crystal	space group	functional	calculated band-gap energy [eV]	measured
ZrSnTe4	Cmc2_1, orthorhombic	HSE06	0.62	-
TiO	Pm-3m, cubic	r²SCAN+rVV10	0.00	-
SrZn2F6	P-31m, trigonal	HSE06	7.13	-
ZrSe3	P2_1/m, monoclinic	HSE06	1.04	band gap = 1.1 eV (single crystal, 295 K, optical absorption)
Li5AuO4	C2/m, monoclinic	HSE06	3.78	-
AuAlGeSe4	Pccm, orthorhombic	HSE06	1.71	-
Rb2Pb2O3	R-3m, rhombohedral	HSE06	2.30	-
InGeSe3	R-3, rhombohedral	HSE06	1.41	-
Nb3TeI7	P3m1, trigonal	HSE06	1.17	-
BaCdSb2	I4/mmm, tetragonal	HSE06	0.00	-
AlI3	P2_1/c, monoclinic	r²SCAN+rVV10	3.44	-
HfPtSn	F-43m	HSE06	1.24	-